DFT results

AgInTeSe (Pc), P1 order with 50% unlike pairs; HSE; calculated energy band gap: 0.66 eV
Mn3Se4 (Fd-3m); HSE; formation enthalpy: -0.77 eV/atom
In2S3 (indium sulfide) (Cc), -4.5% uniaxial strain along [010]; HSE; longest S–neighbour distance in the first coordination sphere: 2.740 Å; mean strain normal to the load axis: 2.025 %
1T'-molybdenum ditelluride, at 0.5 GPa; PBEsol+DMFT; largest local d moment surviving at long times in the paramagnet: 0.085 μB; max. d-shell μ_inst: 1.752 μB; quasiparticle mass renormalisation: 1.069
Rb2PdH6 (Fm-3m), +1% biaxial strain in the (001) plane, other dimensions held; vdW-DF-C09 (remark: doubtful); hole effective mass (harmonic mean over directions): 4.619 mₑ
In3AlP4 (R-3m), at 6 GPa; r²SCAN; atomic volume: 18.4 A^3/atom
HfZrMoO6 (Cm); rMS-RPBEl; magnetic moment: 0.22 μ_B/atom
Cd4SSeTe2 (Cmmm); r2SCAN-L; electronic DOS in a window of about ±0.2 eV centered on the Fermi energy: 0.301 states/eV per atom
Ti5Co6Ni (Immm); TPSS; electronic DOS in a window of about ±0.4 eV centered on the Fermi energy: 0.809 states/eV per atom
LiCrTe2 (P-3m1), spins parallel; HSE; highest spin magnetic moment among all atomic sites: 3.307 μB [experimental value: LiCrTe2 (P-3m1): ordered moment = 2.36 μB (for Cr, 4 K, neutron powder diffraction)]
Zr8Co3Cu (C222); PET-OMat-S (machine-learned potential); formation enthalpy: -0.22 eV/atom
BaVNiP2 (I-4m2); PBEsol+SOC; electronic DOS in a window of about ±0.2 eV centered on the Fermi energy: 0.451 states/eV per atom; highest spin magnetic moment among all atomic sites: 0.934 μB; maximum absolute site-resolved orbital moment m_orb: 0.005 μB
Tl2VCl5Br (I4mm); vdW-DF2; magnetic moment: 0.11 μ_B/atom
Ti2WAl2 (C2/m), at 10 GPa; HSEsol; electronic DOS in a window of about ±0.2 eV centered on the Fermi energy: 0.457 states/eV per atom
AgIn4I5 (R-3m); r²SCAN; Debye temperature from elastic constants: 83.30 K
Ti5Co4Ag (P4/mmm); GGA-PBEsol; electronic DOS in a window of about ±0.2 eV centered on the Fermi energy: 1.123 states/eV per atom; spin polarization P close to the Fermi level: 15.32 %; highest spin magnetic moment among all atomic sites: 0.655 μB